Simulation summary

trirutile iron(III) tellurate / r²SCAN+U / bulk elastic modulus 203 GPa
SrPt2O6 (P-31m) / r2SCAN / bulk elastic modulus 101 GPa
Ti6AuIn (Pm-3) / r2SCAN / bulk elastic modulus 125 GPa
monoclinic Zr2Se3 (zirconium selenide) (C2/m) / r2SCAN / bulk elastic modulus 71 GPa
B2 ScAl (Pm-3m) / PBEsol / bulk elastic modulus 82 GPa
gamma-elemental boron / r2SCAN / bulk elastic modulus 227 GPa; vs experiment: bulk modulus 227 GPa (gamma-B, orthorhombic, single crystal, single-crystal XRD under pressure)
triclinic Tl2Ni(H2P2O7)2·2H2O (P-1) / r²SCAN+U+rVV10 / bulk elastic modulus 26 GPa
orthorhombic Th2RuSi3 (thorium ruthenium silicide) (Imm2) / r2SCAN / bulk elastic modulus 129 GPa